Calculations on half-Heusler ScPdSb with HSE12 yield a calculated min. direct gap of 1.605 eV.

With PET-OMAD-S (machine-learned potential), we obtain for CdZn2S3 (space group P3m1) (+0.8% biaxial strain in the (11-20) plane) a volume per atom of 21 Å³/atom.

With r2SCAN meta-GGA, we obtain for TiCo₄Au (space group F-43m) (remark: doubtful) a density of states within about 0.4 eV of the Fermi energy of 0.974 states/eV per atom, a spin polarization near the Fermi level of -52.09 % and a maximum site-projected spin moment of 1.853 Bohr magnetons.

Calculations on BaHfV₂O₈ (space group P-3m1) with DFT-LDA yield a lowest zone-center optical phonon frequency (negative if imaginary) of -31.42 cm-1.

With DFT (PBEsol), we obtain for iron diboride (FeB₂) (space group Pmmn) a volume per atom of 7 Å³/atom. As measured, FeB2 (P6/mmm) has a volume of 8.12 Å³/atom (diffraction).

With MACE-MPA-0 (machine-learned potential), we obtain for Sn₅ZnS₃Se₃ (space group R3) (using the Cd₅ZnS₃Se₃ cell parameters) a lowest zone-center optical phonon frequency (negative if imaginary) of -39.60 cm-1.

With rVV10, we obtain for Pt₄Se₇S (space group P3m1) a formation energy per atom of -0.4 eV/atom.

With HISS+SOC, we obtain for SrMg₂InSn (space group I4mm) (+3.6% [110]/[001] shear strain) a density of states within about 0.2 eV of the Fermi energy of 0.206 states/eV per atom, a strain-induced change in total energy of 4.074 meV atom⁻¹ and a shear stress σs of 1.289 GPa.

Calculations on niobium diselenide (NbSe₂) (space group P6₃/mmc) with PBEsol+DMFT yield a largest local d moment surviving at long times in the paramagnet of 0.182 Bohr magnetons, a maximum instantaneous local moment of a d shell of 1.708 Bohr magnetons and a quasiparticle mass enhancement of 1.133.

With DFT (PBEsol), we obtain for magnesium orthogermanate (Mg₂GeO₄) (space group Imma) (+2% strain applied along the [001] axis) a strain-induced change in total energy of 2.222 meV atom⁻¹ and a uniaxial stress σ (positive in tension) of 3.421 GPa.

Calculations on InGaN2 (space group R-3m) (+1.6% biaxial strain in the (10-10) plane) with LAK yield a strain-induced change in total energy of 5.391 meV atom⁻¹ and an avg. in-plane stress (+ = tension) of 4.946 GPa.

Calculations on Hf₂Zr₃TaCu₂ (space group I4mm) with DFT (PBEsol) yield a longitudinal acoustic velocity (polycrystalline average) of 4.265 km/s, a polycrystalline transverse sound velocity of 2.110 km/s and a Debye temperature from elastic constants of 265.3 K.

With r2SCAN meta-GGA, we obtain for Ba2MgS2Cl2 (space group I4/mmm) a cell length a of 4.949 Å, a lattice constant c of 15.95 Å, a mass per unit volume of 3.689 g/cm³ and an average nearest-neighbor distance of 2.774 Å.

With DFT (PBEsol), we obtain for PbCd4Te5 (space group Imm2) a formation energy per atom of -0.3 eV/atom.

With HSE12, we obtain for Pb₂SnSTeSe (space group C2) a calculated band gap of 0.7 eV.

Calculations on Ta₂Nb₃CN₄ (space group P3m1) with DFT-LDA yield a formation energy per atom of -1.5 eV/atom.

With PET-MAD-S 1.6 (machine-learned potential), we obtain for RbCdIrI₂Br₂Cl₂ (space group P1) a formation energy per atom of -1.1 eV/atom.

With PET-MAD-S 1.6 (machine-learned potential), we obtain for MoSi (space group P2₁3) a formation energy per atom of -0.4 eV/atom.

Calculations on CuBS₂ (space group I-42d) (+0.75% biaxial strain parallel to (100)) with DFT (PBEsol) yield a lowest zone-center optical phonon frequency (negative if imaginary) of 102.3 cm-1, a direction-averaged optical dielectric constant of 8.665 and a n_avg (long-wavelength limit, mean over directions) of 2.944.

Calculations on TaNi₂As₂ (space group P-3m1) with DFT (PBEsol) yield a density of states within about 0.2 eV of the Fermi energy of 0.459 states/eV per atom, a direction-averaged Drude plasma frequency of 4.315 eV, an ωp (basal plane) of 4.284 eV, an intraband plasma frequency ωp (E ∥ c) of 4.378 eV, a ρ × λ (directional average) of 13.15 10⁻¹⁶ Ω m² and a ρλ figure of merit for basal-plane transport of 14.16 10⁻¹⁶ Ω m².

With DFT (PBEsol), we obtain for Rb₂MoF₄Br₂ (space group I4/mmm) (remark: without LO-TO splitting) a highest Γ-point phonon frequency of 579 cm-1.

Calculations on Ti₃Zn₂Ga (space group Cmmm) with DFT (PBEsol) yield a volume per atom of 15 Å³/atom.

With DFT (PBEsol), we obtain for Li₂TaBiO₆ (space group R3) (+1% biaxial strain parallel to (0001)) a static εr of 33.

With r2SCAN meta-GGA, we obtain for 2H-YCuO₂ (-0.8% strain applied along the [0001] axis) a mean lateral strain ε_lat of 0.291 %.